First-principles data

[MACE-MPA-0 (machine-learned potential)] WCaBa₂O₆ (I4/m): volume = 15.5 Å³ per atom; vs lab value: volume = 14.81 Å³/atom (diffraction)
[PET-OMat-S (machine-learned potential)] A15 Cr₃Si, biaxial ε_∥ = -1.2%, (001) plane: volume = 11.3 Å³ per atom; vs lab value: unstrained Cr3Si (Pm-3n): volume = 11.81 Å³/atom (diffraction)
[HSE06 hybrid DFT] SnO (P2₁3): volume = 18.2 Å³ per atom; vs lab value: SnO (P4/nmm): volume = 17.48 Å³/atom (diffraction)
[PET-OMat-S (machine-learned potential)] GaPt₅ (P6̄2m): volume = 15.6 Å³ per atom
[MACE-MPA-0+D3(BJ) (machine-learned potential)] RuLaBa₂O₆ (P1̄), biaxial ε_∥ = -0.5%, (100) plane (remark: not the ground state): volume = 15.8 Å³ per atom; vs lab value: unstrained RuLaBa2O6 (P-1): volume = 15.59 Å³/atom (diffraction)
[PET-OMat-S (machine-learned potential)] In₅As₄Sb (I4̄): volume = 30.9 Å³ per atom
[rev-vdW-DF2] alpha-ThSi2-type LaSi₂: volume = 21.9 Å³ per atom
[r2SCAN+rVV10] MoHfSe₃Te (P3m1): volume = 24.0 Å³ per atom